With GW (G0W0 from HSE06), we obtain for AlSeH in No. 1 a calculated smallest direct gap of 4.371 eV.

With optB88-vdW, we obtain for Ag2Ba2SeTeF2 in No. 99 (+1.5% biaxial strain in the (100) plane) an energy relative to the unstrained cell of 2.818 meV/atom and a mean in-plane stress, positive in tension of 1.212 GPa.

When As2Se3 (P21/c) is measured, the formation enthalpy is -0.178 eV per atom (at 298 K, by fluorine combustion calorimetry). With r2SCAN-L, we obtain for As2Se3 in No. 164 (remark: doubtful: it includes the strain energy of another functional's geometry) an energy of formation of -0.06 eV/atom.

With PET-MAD-S 1.6 (machine-learned potential), we obtain for YTeF in No. 166 a volume of 24.5 Å³/atom.

In experiments on unstrained BiCuS2 (Pnma), the volume is 21.81 Å³/atom (diffraction). Calculations on emplectite BiCuS2 (-0.8% uniaxial strain along [001]) with PET-OMat-S+D3(BJ) (machine-learned potential) yield a volume of 21.2 Å³/atom.

With DFT-PBEsol, we obtain for PtGe2 in No. 225 (remark: without LO-TO splitting) a top optical phonon of 173 cm-1.

Calculations on ordered GaP0.5As0.5 in No. 156 (+3.38% shear strain between [11-20] and [1-100]) with GFN1-xTB (tight binding) (remark: without LO-TO splitting) yield a top optical phonon of 333 cm-1.

With vdW-DF-cx, we obtain for RhWTi2 in No. 123 a density of states within about 0.2 eV of the Fermi level of 0.658 states/eV per atom and a mean Fermi velocity of 3.744 10⁵ m/s.

With DFT-r2SCAN, we obtain for InCdRhIr in No. 216 a density of 13.20 g/cm³, a mean distance to the nearest neighbour of 2.774 Å, a lattice constant a of 6.405 Å and a mean distance from the In site to its 8 nearest neighbours of 2.774 Å.

Calculations on cubic perovskite MgCsCl3 in No. 221 with r2SCAN+D3(BJ)-ATM yield a volume of 25.8 Å³/atom.

Calculations on AgEuSF in No. 129 with SevenNet-0 (machine-learned potential) yield a bulk modulus of 64 GPa.

Experiment gives unstrained InSe (γ (3R), R3m) a highest zone-centre phonon of 225 cm⁻¹ (single crystal, A1 nonpolar mode, Raman scattering). With r2SCAN+D3(BJ), we obtain for InSe in No. 12 (-3% uniaxial strain along [001]) (remark: doubtful: it relaxed to a cell whose proportions differ from the given one's by over 8%; without LO-TO splitting) a top optical phonon of 220 cm-1.

With MACE-MPA-0 (machine-learned potential), we obtain for Pt2P3N in P21 (-3% uniaxial strain along [010]) a lowest optical phonon at the zone centre (negative if imaginary) of 91.76 cm⁻¹.

Calculations on ordered Ga0.75Al0.25As0.75Sb0.25 in No. 160 with GW (G0W0 from HSE06) yield a calculated band gap of 1.15 eV.

Calculations on WLi2OF5 in No. 8 with vdW-DF2 yield a calculated band gap of 0.00 eV.

When unstrained Sn (body-centred tetragonal, I41/amd) is measured, the resistivity is 11.5 μΩ cm (298 K). With DFT-r2SCAN, we obtain for beta-Sn in No. 141 (-2% biaxial strain in the (110) plane) a phonon-limited resistivity at 300 K of 9.3 μΩ cm.

With WC, we obtain for NiMo in No. 129 (on the lattice of TaNi) a density of states within about 0.2 eV of the Fermi level of 1.465 states/eV per atom and a mean Fermi velocity of 2.019 10⁵ m/s.

Calculations on In3AlAs3Bi in No. 160 with HISS yield a volume of 28.7 Å³/atom.

Calculations on HfCu2Rb2S4 in No. 21 (-1.5% uniaxial strain along [001]) with DFT-r2SCAN (remark: without LO-TO splitting) yield a top optical phonon of 387 cm-1.

Calculations on AlB4N5 in No. 160 with DFT-PBEsol yield a calculated smallest direct gap of 3.744 eV.

With DFT-HSE06, we obtain for Ni2W in No. 71 a lowest optical phonon at the zone centre (negative if imaginary) of 142.8 cm⁻¹.

In experiments on Si (Ia-3) at ambient pressure, the volume is 18.26 Å³/atom (diffraction). Calculations on Si in No. 206 (at 8 GPa) with WC yield a volume of 16.9 Å³/atom.

Calculations on Zn3PdIr2 in No. 65 with SevenNet-0 (machine-learned potential) (remark: without LO-TO splitting) yield a top optical phonon of 204 cm-1.

With HSE06+D3, we obtain for Ga3Hg3Te2SeI3 in No. 157 a lattice constant a of 7.055 Å, a lattice constant c of 9.114 Å, a density of 6.450 g/cm³ and a mean distance to the nearest neighbour of 2.651 Å.

Calculations on Ti6Nb4CoPd in I4/mmm with optB86b-vdW (remark: doubtful: it includes the strain energy of another functional's geometry) yield an energy of mixing from Ti3Nb2Pd and Ti3Nb2Co in the P4/mmm structure of 17.34 meV/atom.

With DFT-r2SCAN, we obtain for Cu2Pt3 in No. 166 (at 16 GPa) (remark: without LO-TO splitting) a top optical phonon of 280 cm-1.

With DFT-PBEsol, we obtain for ZnBaBO3F in No. 174 (+3% biaxial strain in the (11-20) plane) a static permittivity of 13.5.

Calculations on In2CdS4 in No. 111 with N12 yield an energy of formation of -0.51 eV/atom.

With DFT-r2SCAN, we obtain for LaCd2 in Fd-3m a volume of 26.1 Å³/atom.

With PET-OMat-S (machine-learned potential), we obtain for Al5RhTi in No. 123 a lowest optical phonon at the zone centre (negative if imaginary) of 160.9 cm⁻¹.

Calculations on KRhO2 in P63/mmc with PET-OMAD-S (machine-learned potential) yield a bulk modulus of 127 GPa.

With SG4, we obtain for PbSeS in No. 31 a volume of 28.9 Å³/atom.